Crystal & Symmetry & Case & Theory & Remark & Result & observed \\
\hline
Sc$_3$Sb$_5$Te$_{12}$ & - & isolated sheet & r2SCAN+rVV10 & doubtful & CBM depth below vacuum 4.47 eV & - \\
Pb2MoWO8 & I-4 & - & r2SCAN & - & polycrystalline shear modulus in the Voigt-Reuss-Hill approximation 26.48 GPa; Young's modulus (Voigt–Reuss–Hill average) 71.17 GPa; maximum zone-centre vibrational frequency of the computational cell 919.7 cm^-1; formation energy referenced to the I41/a phases of PbWO$_4$ and PbMoO$_4$ 0.113 meV/atom; Poisson's ratio from the Hill-averaged bulk and shear moduli 0.344; speed of sound (longitudinal, polycrystalline) 3.830 km/s & - \\
β-Si$_3$N$_4$ & - & silicon-site boron, 1/12 substitution & PBEsol & doubtful: the moment doesn't fit the electron count, so bands are partly filled on this k-mesh & computed maximum gap around the Fermi energy 4.003 eV; computed highest occupied to lowest unoccupied eigenvalue gap 0.000 eV & undoped Si3N4 (amorphous): band gap 5.0 eV (298 K) \\
ScCu2InO4 & P-3m1 & - & MACE-MPA-0 (machine-learned potential) & - & C$_{44}$ 15.24 GPa & - \\
PtSn$_3$S$_2$Se$_6$ & - & isolated sheet & r2SCAN & doubtful & IP 6.23 eV & - \\
ordered Hf$_{0.5}$Zr$_{0.5}$O$_2$ & I$\bar{4}$m2 & (100)-oriented surface, 8.0 Å thick film & HSE06@PBE & - & computed min. direct gap 6.221 eV & - \\
ZnIr$_2$Si$_2$ & P$\bar{3}$m1 & (0001)-oriented surface, 11.0 Å thick film & rev-vdW-DF2 & - & vacuum work function 5.24 eV & - \\
Rh$_5$Pt$_3$ & I4/mmm & - & r2SCAN & - & enthalpy of formation -0.02 eV per atom & - \\
CaTe & - & (110) film, about 9 Å thick & PBE & - & CBM depth below vacuum 2.83 eV & - \\
ordered Ta$_{0.5}$Nb$_{0.5}$N & Imm2 & (100)-oriented surface, 8.7 Å thick film & r2SCAN & doubtful: it includes the strain energy of another functional's geometry & surface energy 3.37 J/m² & - \\
BaLi$_2$Si & Pmmn & - & MACE-MPA-0 (machine-learned potential) & - & volume per atom 24.9 A^3/atom & volume 25.00 Å³/atom (diffraction) \\
MoTi$_2$Si$_6$ & C222 & neutral oxygen interstitial defect, supercell of 36 atoms & r2SCAN & - & mean density of states in a window of roughly ±0.4 eV centred on E$_F$ 0.294 states/eV per atom & - \\
Li$_3$PSe$_4$ & I$\bar{4}$2m & - & PBE & - & m$_h$* (harmonic average over directions) 1.052 m_e & - \\
ordered Sn$_{0.5}$Si$_{0.5}$O$_2$ & P2$_1$ & tin-site bismuth, 1/4 substitution & r2SCAN & - & total magnetic moment per cell 1 μB; maximum local spin moment 0.204 μB & - \\
ordered W$_{0.75}$Mo$_{0.25}$N & Cm & neutral nitrogen vacancy (next to 6 W), vs. pure elements, 24 atoms/cell & PET-MAD-S 1.6 (machine-learned potential) & - & defect formation energy 0.59 eV & - \\
Ba$_3$NP & Pm$\bar{3}$m & - & PET-OMAD-S+D3(BJ) (machine-learned potential) & - & maximum zone-centre vibrational frequency of the computational cell 429.2 cm^-1 & - \\
B$_2$SbP & P$\bar{4}$m2 & - & PBEsol & - & computed E$_{gap}$ 0.51 eV & - \\
rutile HfO2 & P42/mnm & (100) surface, 9.6 Å film & HSE06@PBE & - & IP 8.95 eV & - \\
alpha-SnO & P4/nmm & - & LDA & - & mean density of states in a window of roughly ±0.2 eV centred on E$_F$ 0.054 states/eV per atom & - \\
NiCuAl3 & P3m1 & (11-20) surface, 4.1 Å film & PBE & - & average nearest-neighbor distance 2.450 Å; vertical distance between the film's topmost and bottommost nuclei 2.204 Å; shortest interatomic distance d$_{min}$ 2.435 Å & - \\
Al$_4$GeO$_8$ & C2/m & (001)-oriented surface, 15.2 Å thick film & LDA & - & IP 6.88 eV & - \\
η-Sn$_4$Au & Ccce & (001)-oriented surface, 9.8 Å thick film & PW91 & - & computed E$_{gap}$ 0.00 eV & - \\
SnGeSi$_4$O$_{12}$ & C222 & - & MACE-MPA-0 (machine-learned potential) & - & volume per atom 15.6 A^3/atom & - \\
SrCaCd4Sb4 & C2/m & (010) surface, 9.4 Å film & PBEsol & - & IP 4.06 eV & - \\
ordered InP$_{0.2}$As$_{0.8}$ & Cm & neutral indium vacancy (site 4 of 5), vs. pure elements, 30 atoms/cell & PBEsol & doubtful & defect formation energy 3.35 eV & - \\
Mo$_2$WTa & Fm$\bar{3}$m & - & EAM (force field) & - & polycrystalline shear modulus in the Voigt-Reuss-Hill approximation 112.1 GPa; Young's modulus (Voigt–Reuss–Hill average) 293.0 GPa; C$_{11}$ 396.6 GPa; C$_{12}$ 182.3 GPa; C$_{44}$ 115.5 GPa & - \\
ZrTi3N4 & Pm-3m & - & LAK & - & mean density of states in a window of roughly ±0.4 eV centred on E$_F$ 0.419 states/eV per atom & - \\
YNa$_3$Cl$_6$ & R$\bar{3}$ & (11$\bar{2}$0)-oriented surface, 3.5 Å thick film & PBEsol & - & surface energy 0.22 J/m² & - \\
CuAu-ordered In$_{0.5}$Al$_{0.5}$As & P$\bar{4}$m2 & aluminum-site germanium, +3% biaxial strain in the (001) plane, 1/8 doping & LDA & doubtful: it includes the strain energy of another functional's geometry & substitution energy 1.55 eV & - \\
Ga$_3$P$_2$As & Cm & (010)-oriented surface, 17.5 Å thick film & PBE0@PBE & - & CBM depth below vacuum 3.59 eV & - \\
Fe$_4$Mn$_3$ & R$\bar{3}$m & - & PET-OMat-S (machine-learned potential) & - & bulk elastic modulus 200 GPa & - \\
half-Heusler LiZnAs & F-43m & - & PBE & - & volume per atom 18.0 A^3/atom & - \\